LDA run on trigonal ScBiH₂ClI₃ [P3m1] finished: mh* (harmonic average over directions) = 0.150 m_0
revTPSS run on AgCuBi2O2S2 [P-4m2] finished: median optical transition energy = 4.123 eV
LDA run on hexagonal RbHfBr₃ [P6₃/mmc] finished: density of states within about 0.2 eV of the Fermi energy = 0.489 states/eV per atom
SevenNet-l3i5 (machine-learned potential) run on orthorhombic Mn₃CuAl₄ [Pmmm], -2.4% biaxial strain in the (001) plane finished: volume per atom = 12.3 Å3/atom
HSEsol run on tetragonal Ti₅Ir [P4/mmm] finished: volume per atom = 15.9 Å3/atom
MACE-MPA-0 (machine-learned potential) run on monoclinic Ta₂Nb₄FeIr [Pm] finished: heat of formation = -0.21 eV/atom
SevenNet-l3i5 (machine-learned potential) run on rhombohedral Ba₃In₄O₉ [R32] finished: Voigt–Reuss–Hill shear modulus = 41.28 GPa, Hill-averaged Young's modulus = 109.3 GPa, elastic stiffness constant C11 = 179.5 GPa, elastic stiffness constant C12 = 80.80 GPa, elastic stiffness constant C13 = 52.07 GPa, elastic stiffness constant C33 = 206.0 GPa
PET-OMat-S (machine-learned potential) run on monoclinic Ni₃Au₂Ga₂ [C2/m], on the lattice of Pd3Au2Ga2 finished: bulk modulus B0 = 50 GPa
r²SCAN run on SrCu6F8 [R-3], +0.75% biaxial strain in the (0001) plane finished: strain energy per atom = 0.188 meV/atom, mean in-plane stress (negative in compression) = 0.563 GPa
HSE run on cubic CdO [Fm3̄m], +2% biaxial strain in the (110) plane, other dimensions held finished: strain energy per atom = 10.08 meV/atom, mean in-plane stress (negative in compression) = 5.920 GPa
optPBE-vdW run on monoclinic In₂Al₄N₃P₃ [Cm] finished: calculated E_gap = 0.00 eV
GGA-PBEsol run on tetragonal SnCd₃Se₄ [I4/mmm], -2% biaxial strain in the (001) plane finished: volume per atom = 22.6 Å3/atom
PET-OMat-S+D3(BJ) (machine-learned potential) run on monoclinic C₁₂H₈O₂S [C2/c], at 1 GPa finished: volume per atom = 9.5 Å3/atom [measured: C12H8O2S (C2/c) at ambient pressure: volume 10.61 Å³/atom (173 K, diffraction)]
r2SCAN+D3(BJ) run on ZrTaNbReS8 [Cm] finished: Re-site bond length averaged over the 6 nearest neighbours = 2.420 Å
PBEsol+DMFT run on V2Pt2S6TeSe [P1] finished: largest long-lived d-shell local moment in the paramagnetic state = 1.181 μ_B, maximum short-time (τ = 0) d-shell moment = 1.988 μ_B, effective mass enhancement = 2.864
EAM (force field) run on monoclinic Pt₂AuCu₂Pd₃ [C2/m], +3.6% uniaxial strain along [010] finished: strain energy per atom = 5.301 meV/atom, uniaxial stress σ (positive in tension) = 3.426 GPa
LC-ωPBE run on monoclinic S [C2/c], at 1.5 GPa finished: calculated direct band gap = 7.854 eV
TASK run on monoclinic K₃BBi₂ [C2/c] finished: calculated direct band gap = 2.304 eV
HSE run on chalcopyrite AgAlS₂ finished: lattice constant a = 5.736 Å, lattice constant c = 10.38 Å, mass density = 3.870 g/cm^3, average nearest-neighbor distance = 2.338 Å [measured: a = 5.69, c = 10.24 Å (experiment), density 3.94 g/cm³ (chalcopyrite)]
r²SCAN run on tetragonal RuCuAl₄ [P4/mmm], +1.5% biaxial strain in the (001) plane finished: density of states within about 0.2 eV of the Fermi energy = 0.424 states/eV per atom, mean in-plane stress (negative in compression) = 2.476 GPa
PBEsol+DMFT run on PdNO2F6 [Cmmm] finished: largest long-lived d-shell local moment in the paramagnetic state = 0.734 μ_B, maximum short-time (τ = 0) d-shell moment = 1.385 μ_B
PET-OMat-S (machine-learned potential) run on tetragonal Co₃Ni₂ [P4/mmm] finished: heat of formation = 0.01 eV/atom
r2SCAN+D3(BJ) run on monoclinic H₃PO₄ [Cm] (remark: doubtful) finished: mh* (harmonic average over directions) = 3.163 m_0
rev-vdW-DF2 run on MgVI4 [C2/m], spins 120° spiral finished: average nearest-neighbor distance = 2.875 Å
r²SCAN run on La2Ni4CuSi3 [P-4m2], -1% biaxial strain in the (110) plane finished: density of states within about 0.2 eV of the Fermi energy = 0.633 states/eV per atom, strain energy per atom = 0.811 meV/atom, mean in-plane stress (negative in compression) = -1.021 GPa
HISS run on rhombohedral MnB₂GeO₆ [R3̄], spins ferromagnetic finished: calculated E_gap = 6.34 eV
RPA@r2SCAN run on trigonal Li₂PbF₆ [P3̄1m] (remark: doubtful: it includes the strain energy of another functional's geometry) finished: heat of formation = -2.53 eV/atom
HISS+SOC run on monoclinic C₁₂H₃₀I₄N₂ [C2/m] (remark: doubtful) finished: effective mass of electrons = 2.59 m_0
EAM (force field) run on tetragonal ZrPt₆Ag [P4/mmm], +2.4% biaxial strain in the (001) plane, other dimensions held finished: strain energy per atom = 18.92 meV/atom, mean in-plane stress (negative in compression) = 7.134 GPa
AM05 run on rhombohedral ordered Al₀.₅Ga₀.₅N [R3̄m] (remark: doubtful: it includes the strain energy of another functional's geometry) finished: energy difference ΔE with respect to the P3̄m1 ordered configuration = 7.096 meV/atom
v2-sregTM run on tetragonal ordered Fe₃Sn₀.₅Si₀.₅ [P4/mmm], +3.6% uniaxial strain along [110] finished: total magnetic moment per atom = 1.49 μ_B/atom
r2SCAN+rVV10 run on Ni2Ag2In5Bi [P3m1], -3% biaxial strain in the (0001) plane (remark: doubtful) finished: density of states within about 0.2 eV of the Fermi energy = 0.449 states/eV per atom, strain energy per atom = 13.90 meV/atom